DFT results

Formula, Space group, System, Functional, Remark, Result, measured
Cd8Se3Te5, Pm, -, r2SCAN, -, volume 32.8 Å³ per atom, -
InAl3O6, Cm, -, PW91, -, hole mass (harmonic mean over directions) 2.916 m_e, -
CaCdI4, P2/m, -, PET-OMat-S+D3(BJ) (machine-learned potential), -, volume 37.4 Å³ per atom, -
calcium sulfate (CaSO4), F-43m, under uniaxial strain of -2% in the [111] direction, RPBE, without LO-TO splitting, top optical phonon 1060 cm⁻¹, unstrained CaSO4 (Cmcm): highest zone-centre phonon = 1160 cm⁻¹ (Raman)
Sr2TiPbO6, P4/mmm, -, MACE-MPA-0 (machine-learned potential), -, shear modulus (Hill average) 73.83 GPa; Young's modulus (Hill average) 186.4 GPa; elastic constant C11 250.9 GPa; elastic constant C12 70.74 GPa; elastic constant C13 70.17 GPa; elastic constant C33 254.8 GPa, -
MnReS4, P-1, under uniaxial strain of -1.5% in the [001] direction, PBE+D3(BJ), -, theoretical smallest direct gap 0.741 eV, -
ZrW2TiSi4, Pm, under biaxial strain of -1.5% in the (001) plane, PBE, -, "density of states within about 0.2 eV of the Fermi level 0.695 states/eV per atom; energy relative to the unstrained cell 6.672 meV/atom; mean in-plane stress, positive in tension -4.601 GPa", -
Hg3Zn5S8, P3m1, -, HSE06@PBE, -, theoretical band gap 1.42 eV, -
NbW, Cmme, -, optB88-vdW, -, density of states within about 0.2 eV of the Fermi level 0.627 states/eV per atom, -
Li2MnV3O8, R3m, -, LAK, -, largest spin moment on one atom 4.279 μB, -
CdHgSTe, P3m1, under uniaxial strain of +1.2% in the [0001] direction, HSE06, -, theoretical band gap 0.33 eV, -
Si3Ge13, P3m1, -, GFN1-xTB (tight binding), -, volume 23.9 Å³ per atom, -